Hf2WGa3 (R-3m) was studied in DFT-HSE06, where its bulk modulus B0 equals 158 GPa.
Within DFT-PBEsol, Br substituting for Te (site 3 of 3) in Ba2MnTe3 (Pnma) (1 in 24) (remark: not the ground state) is found to have a total spin magnetic moment of the cell of 39 μ_B and a largest single-site spin moment (m_max) of 4.180 μ_B.
In the lab, BiInS3 (Pnma) shows a band gap of 1.3 eV (film, 500 nm, optical absorption). The (001) surface of BiInS3 (Pnma) (13.0 Å film) was studied in DFT-PBEsol, where its computed energy band gap equals 1.5 eV.
Within mBEEF, the (010) surface of LaNi2Zn5 (Immm) (7.2-Å-thick slab) is found to have an average DOS within approximately ±0.2 eV of the Fermi level of 0.536 states/eV per atom.
The (001) surface of potassium hexafluoroarsenate (C2/m) (16.8-Å-thick slab) was studied in DFT-r2SCAN, where its computed energy band gap equals 6.6 eV.
A tin atom occupying a tantalum lattice site (Sn_Ta) in TaNb2MoC2 (P3m1) (1 out of 4) was studied in DFT (LDA), where its average DOS within approximately ±0.4 eV of the Fermi level equals 0.393 states/eV per atom.
BaPtZn (P63/mmc) was studied in optB88-vdW (remark: doubtful: it includes the strain energy of another functional's geometry), where its formation enthalpy equals -0.8 eV per atom.
Within PBEsol+D3, the (11-20) surface of InBP2 (P3m1) (7.2-Å-thick slab) (remark: doubtful: it includes the strain energy of another functional's geometry) is found to have a surface energy per unit area of 0.3 J m⁻².
Within RS-DDH, a neutral Sn-on-Hg antisite in SnHgSe2 (R3m) (28-atom cell) is found to have a computed width of the largest electronic gap close to EF of 0.895 eV and a computed electronic gap between occupied and empty levels of 0.895 eV.
Within rev-vdW-DF2, In5S7 (C2/m) (remark: doubtful: it includes the strain energy of another functional's geometry) is found to have a formation enthalpy of -0.6 eV per atom.
Within rev-vdW-DF2, a two-dimensional structure of Hf3SSe2Te3 (R3) (layer number N = 1) is found to have a work function of 4.9 eV.
In the lab, bulk BiTaO4 (P-1) shows a band gap of 2.77 eV (powder, UV-visible diffuse reflectance). Within HISS, the (010) surface of bismuth tantalate (Cm) (5.9-Å-thick slab) is found to have a computed Eg^dir of 5.360 eV.